Computed values

crystal & symmetry & system & functional & remark & electron band mass [mₑ] & observed \\
\hline
lanthanum gold oxide LaAuO$_2$ & No. 58 & +1.5% biaxial strain in the (010) plane, other dimensions held & HSE & - & 0.39 & - \\
C$_6$H$_{13}$ClN$_2$ & No. 36 & at 1 GPa & TASK & - & 1.41 & - \\
SrB2S4 & R-3 & +1% biaxial strain in the (0001) plane & HSE & - & 1.33 & - \\
zirconium titanium palladium silicide ZrTiPd$_2$Si$_2$ & No. 115 & - & GGA-PBEsol & doubtful & 0.83 & - \\
Ba$_2$O$_4$Si & No. 11 & -1.2% biaxial strain in the (100) plane & HSE & - & 0.45 & - \\
rhombohedral Ag2MnWO6 & R3, No. 146 & - & mBEEF & - & 2.80 & - \\
magnesium aluminum selenide MgAl$_2$Se$_4$ & No. 166 & - & r2SCAN+D3(BJ) & - & 0.20 & - \\
barium titanium oxide Ba$_2$TiO$_4$ & No. 139 & - & TASK & doubtful & 0.74 & - \\
InSiTe$_3$ & - & 2D sheet, -3% biaxial strain in its plane & TASK & - & 0.38 & - \\
hexagonal O$_3$W & No. 191 & +1% biaxial strain in the (11-20) plane & r²SCAN & - & 0.28 & unstrained O3W (P21/c): electron mass 0.9 m_e (298 K, approximate value) \\
C$_{10}$H$_{34}$N$_4$Li$_2$O$_{22}$P$_4$ & No. 2 & - & rVV10 & doubtful: the cell isn't fully relaxed & 6.38 & - \\
wurtzite SZn & No. 186 & - & r2SCAN+D3(BJ) & - & 0.20 & electron mass 0.28 m_e (experimental value quoted from Madelung's 1992 compilation) \\